Task: estimate the HSE result for cadmium dolomite (MgCd(CO3)2).
Answer: net magnetic moment 0.0 μB/atom

Q: What does r²SCAN give for Ba3BiMn3N3 (Fmmm)?
A: The largest atomic moment is 3.44 μB, the magnetisation is 0.00 T and the lead of parallel spins over the best other order is -749 meV per magnetic atom.

Task: estimate the r²SCAN result for AlSn2PO6 (P-31c).
Answer: volume 14 Å³/atom

In experiments on Mn5Si3 (P63/mcm), the volume is 12.38 Å³/atom (diffraction).
Q: What does GGA-PBE give for Mn5Si3 (P63/mcm)?
A: The volume is 12 Å³/atom.